First-principles data

When a Sb_Pt center in Pt1 Se4 Ti1 [P-3m1, no. 164] (1 in 6) is calculated with LDA (remark: doubtful: the average over energy may be far from the value at the Fermi level itself, and can even change the other way), the density of states within about 0.4 eV of the Fermi energy is 0.335 states/eV per atom.
We ran r2SCAN on Zn substituting for Al in RuCuAl4 [P4/mmm] (3.12% Zn) and found that its density of states within about 0.4 eV of the Fermi energy is 0.341 states/eV per atom.
As measured, Ca2MgWO6 (P21/c) has a volume of 11.60 Å³/atom (293 K, diffraction). When Ca2MgWO6 [P21/c] is calculated with r2SCAN, the cell volume per atom is 11.6 Å³ per atom.
When a neutral Li_i center in B3 AlP (54-atom cell, P-rich) is calculated with r2SCAN, the defect formation energy is 0.34 eV.
We ran PBE+D3(BJ) on Ga1 In3 S3 Se1 [Pm, no. 6] and found that its mean bond length at the Se site for 3-fold coordination is 2.578 angstrom and its mean bond length at the S site for 3-fold coordination is 2.501 angstrom.
We ran PET-OMat-S (machine-learned potential) on a neutral S vacancy (site 6 of 8) in Zr2WMoS8 [P3m1] (36-atom cell, from the pure elements) (remark: doubtful: it includes the strain energy of another functional's geometry) and found that its defect formation energy is 1.83 eV.
When a neutral V_Ta center (site 2 of 2) in C5 Ta4 Zr1 [C2/m, no. 12] (30-atom cell) is calculated with PBE, the density of states within about 0.4 eV of the Fermi energy is 0.282 states/eV per atom.
We ran PET-OMAD-S (machine-learned potential) on Ga3 In1 Sb4 [Amm2, no. 38] and found that its K_0 is 47 GPa.
We ran PBEsol0 on a Bi_S center in K2 S1 [Fm-3m, no. 225] (1 in 8) (remark: doubtful) and found that its computed max. energy gap near E_F is 1.285 eV.
We ran PBE0@PBE on an isolated sheet of Mo2 Se3 Te1 and found that its computed band gap is 2.61 eV.
Measurements on CoSi (P213) find a work function of 4.87 eV (polycrystal). We ran LDA on the (001) surface of B20 CoSi (6.6 Å film) and found that its WF is 4.78 eV.
We ran PW91 on Mg2SiGeO6 [R3] (remark: doubtful: it includes the strain energy of another functional's geometry) and found that its formation energy referenced to the R-3 phases of MgGeO3 and MgSiO3 is 6.119 meV/atom.
When Cd1 Hg1 S1 Se1 [P3m1, no. 156] is calculated with HSE06, the computed direct band gap is 0.885 eV.
When Al6 As2 P3 Sb1 [C2, no. 5] is calculated with PBEsol, the electron effective mass m* is 0.28 mₑ.
When the (001) surface of scheelite-type RbTcO4 (9.8 Å film) is calculated with PBEsol, the electron affinity χ is 3.92 eV.
When a neutral V_Mo center in Mo1 S4 W1 [P-6m2, no. 187] (under +3% of biaxial strain in the (0001) plane, 24-atom cell) is calculated with HSE03 (remark: doubtful: the moment doesn't fit the electron count, so bands are partly filled on this k-mesh), the computed ε(lowest unoccupied) − ε(highest occupied) is 0.000 eV, the total spin magnetic moment of the cell is 1.5 μB and the largest local magnetic moment (spin contribution) is 0.189 μB.
We ran PBE+D3(BJ) on Ga1 In3 Se4 [Pm, no. 6] and found that its enthalpy of formation is -0.48 eV per atom.
When NaLiMgC2O6 [R3] is calculated with PBE, the electron effective mass m* is 1.31 mₑ.
We ran PBE on the (110) surface of Ge4 Mo1 W1 [Cmme, no. 67] (8.1 Å film) and found that its WF is 4.62 eV.
We ran optB88-vdW on HfZrCN [P3m1] and found that its density of states within about 0.4 eV of the Fermi energy is 0.313 states/eV per atom.
We ran PBE+D3(BJ) on Cd2 S1 Se1 [P3m1, no. 156] and found that its computed band gap is 0.87 eV.
When Ag1 In8 Ni3 [P422, no. 89] is calculated with SevenNet-0 (machine-learned potential), the G_H is 9.16 GPa, the E_VRH is 25.93 GPa, the highest Γ-point phonon frequency of the simulation cell is 166.7 1/cm, the formation energy referenced to the I4/mcm phases of AgIn2 and NiIn2 is 21.13 meV/atom, the polycrystalline Poisson's ratio ν (Hill average) is 0.415 and the longitudinal sound velocity v_l (polycrystalline) is 2.773 km/s.
When the (100) surface of Ge1 O4 Si1 [Pmn2_1, no. 31] (8.3 Å film) is calculated with r2SCAN, the electron affinity χ is 5.50 eV.
When the (010) surface of O4 Ti1 V1 [Pc, no. 7] (4.6 Å film) is calculated with PBE, the ionisation energy is 5.00 eV.
We ran PBE on a neutral V_S center in a sheet of B2 S2 Te1 (35-atom cell) (remark: doubtful) and found that its WF is 3.89 eV.
When an isolated sheet of Ga1 In3 S1 Se3 [Pm, no. 6] (1 layer) is calculated with HSE06@PBE, the computed band gap is 2.38 eV.
When neutral vanadium on the tantalum site in C3 Ta2 V1 [P-3m1, no. 164] (24-atom cell, from the pure elements) is calculated with PBEsol, the defect formation energy is 0.36 eV.
When Cd substituting for Ag in Ag [Fm-3m] (1 in 27) is calculated with PBE (remark: doubtful), the density of states within about 0.4 eV of the Fermi energy is 0.260 states/eV per atom.
Experiment gives NbN (phase not stated) a work function of 3.92 eV. When the (11-20) surface of WC-type NbN [P-6m2, no. 187] (8.8 Å film) is calculated with PBE, the WF is 4.06 eV.
We ran LDA on HfSSe [Cm] and found that its computed max. energy gap near E_F is 0.610 eV and its computed ε(lowest unoccupied) − ε(highest occupied) is 0.610 eV.
When Ni6 Pt1 [C2/m, no. 12] is calculated with PET-OMat-S (machine-learned potential), the lowest zone-centre optic mode frequency (negative when imaginary) is 104.9 1/cm.
We ran LAK on a neutral Te vacancy (site 4 of 4) in SnGe4STe4 [Cm] (30-atom cell, from the pure elements) (remark: doubtful: it includes the strain energy of another functional's geometry) and found that its defect formation energy is 1.88 eV.